First-principles data

## KLaAl8 (space group C2/m), neutral Al vacancy (site 3 of 4), 30-atom cell, from the pure elements
DFT-PBE results
formation energy: 0.84 eV

## η-Sn4Au(001) (space group Ccce), 13.0-Å-thick slab
DFT-PBEsol results
remark: doubtful
density of states within about 0.2 eV of the Fermi level: 0.477 states/eV per atom

## Sn2GeSiO8 (space group Cmmm), neutral Sn vacancy, 24-atom cell, from the pure elements
DFT (LDA) results
remark: doubtful: it includes the strain energy of another functional's geometry
formation energy: 11.28 eV

## FeB-type LaSi(010), 4.0-Å-thick slab
DFT-PBEsol results
surface energy: 1.03 J/m2

## orthorhombic Mg3SSeTe(100) (space group Imm2), 10.7-Å-thick slab
DFT-PBEsol results
ionization potential: 5.51 eV

## orthorhombic ordered In0.5Ga0.5Sb (space group Pmn21)
PET-OMat-S (machine-learned potential) results
volume: 33.1 Å³/atom

## triclinic Al5Mo (space group P-1), point defect Ge_Al (next to 9 Al and 3 Mo), sublattice concentration 1/30
DFT-PBE results
substitution energy: 0.82 eV

## tetragonal VLi6Br4Cl4 (space group I4/mmm)
rSCAN results
remark: doubtful: it includes the strain energy of another functional's geometry
energy of mixing from Li6VCl8 and Li6VBr8 in the Fm-3m structure: 11.46 meV/atom

## Ta3B4 (space group Immm), neutral B vacancy (3-fold site), 35-atom cell, B-rich
DFT-r2SCAN results
formation energy: 0.83 eV

## triclinic ScYLa2Be4O10 (space group P1)
DFT-PBEsol results
density: 5.243 g/cm³
mean distance to the nearest neighbour: 1.752 Å
lattice constant a: 5.112 Å
lattice constant b: 5.193 Å
lattice constant c: 7.258 Å
mean distance from Y to its 6 nearest neighbours: 2.314 Å

## orthorhombic InZnScO4 (space group Imma), point defect Vac_In^{×}, 28-atom supercell, referenced to the pure elements
MACE-MPA-0 (machine-learned potential) results
formation energy: 7.16 eV

## orthorhombic HgCd2STe2(010) (space group Imm2), 4.5-Å-thick slab
DFT (LDA) results
theoretical band gap: 1.16 eV

## trigonal SnGe2 (space group P3m1), point defect Si_Ge (next to 4 Sn), sublattice concentration 1/16
LDA+SOC results
density of states within about 0.4 eV of the Fermi level: 0.089 states/eV per atom

## In2AlPAs2 (space group Cm), (010) surface, 8.4 Å film
DFT-PBE results
mean distance to the nearest neighbour: 2.470 Å
distance between the film's outermost nuclei: 6.970 Å
shortest distance between two atoms: 2.334 Å

## YMg2 Laves phase(10-10), 10.4-Å-thick slab
DFT-r2SCAN results
remark: doubtful: it includes the strain energy of another functional's geometry
surface energy: 0.99 J/m2

## Ge4H, two-dimensional (2D) nanosheet, outermost H replaced by Br
DFT-HSE06 results
electron affinity: 5.21 eV

## monoclinic LiH2N (space group C2)
DFT-r2SCAN results
lattice constant a: 6.947 Å
lattice constant b: 10.22 Å
lattice constant c: 4.912 Å

## tetragonal ZnCa2N2 (space group I4/mmm)
DFT (LDA) results
theoretical widest gap near the Fermi level: 0.598 eV
theoretical gap between filled and empty levels: 0.598 eV
expt.: band gap 1.6 eV (crystalline ZnCa2N2, powder)

## hexagonal MoTaS4 (space group P-6m2), point defect Br_S (next to 3 Ta), sublattice concentration 1/16
PBE+D3(BJ) results
lattice constant a: 3.232 Å
lattice constant c: 12.16 Å
mean distance from the doped site to its 3 nearest neighbours: 2.656 Å
change in volume per atom: 1.484 %

## orthorhombic Na3InO2 (space group Pmmm), point defect Pb_In, sublattice concentration 1/4
DFT-r2SCAN results
lattice constant a: 3.332 Å
lattice constant b: 4.454 Å
lattice constant c: 6.930 Å
mean distance from the doped site to its 2 nearest neighbours: 2.442 Å
change in volume per atom: 0.830 %

## D019 WCo3 (space group P63/mmc), Zr substituting for W, 1 in 6
DFT-PBE results
lattice constant a: 5.132 Å
lattice constant c: 4.124 Å
mean distance from the doped site to its 12 nearest neighbours: 2.615 Å
change in volume per atom: 1.724 %

## TiNbC2 (space group R-3m), (11-20) surface, 7.7 Å film
DFT-PBEsol results
density of states within about 0.2 eV of the Fermi level: 0.339 states/eV per atom

## Al(110), 5.7-Å-thick slab
WC results
work function: 4.20 eV
expt.: work function 4.28 eV (fcc, (110) face)

## CsCl-type SiRu(110), 6.2-Å-thick slab
DFT-r2SCAN results
density of states within about 0.2 eV of the Fermi level: 0.447 states/eV per atom

## HfTi (space group C2), (100) surface, 6.6 Å film
DFT (LDA) results
remark: doubtful: it includes the strain energy of another functional's geometry
surface energy: 2.50 J/m2

## CoNiCuSn (space group P21/m), (010) surface, 8.6 Å film
DFT-PBE results
surface energy: 1.15 J/m2

## cubic SrSi2(001), 4.9-Å-thick slab
optB86b-vdW results
work function: 3.46 eV

## tetragonal PtBaSi3 (space group I4mm), point defect Vac_Ba^{×}, 25-atom supercell, referenced to the pure elements
optB88-vdW results
remark: doubtful: it includes the strain energy of another functional's geometry
formation energy: 3.28 eV

## tetragonal NiCo4Fe5 (space group P4/mmm)
EAM (force field) results
lowest optical phonon at the zone centre (negative if imaginary): 88.08 cm⁻¹

## hexagonal ScBa2CAs(11-20) (space group P-6m2), 4.2-Å-thick slab
AM05 results
remark: doubtful: it includes the strain energy of another functional's geometry
surface energy: 0.49 J/m2

## trigonal NbTa2C3(10-10) (space group P-3m1), 8.2-Å-thick slab
rev-vdW-DF2 results
density of states within about 0.2 eV of the Fermi level: 0.383 states/eV per atom

## Nb2AsP (space group Imm2), (010) surface, 3.4 Å film
rev-vdW-DF2 results
remark: doubtful: it includes the strain energy of another functional's geometry
surface energy: 2.08 J/m2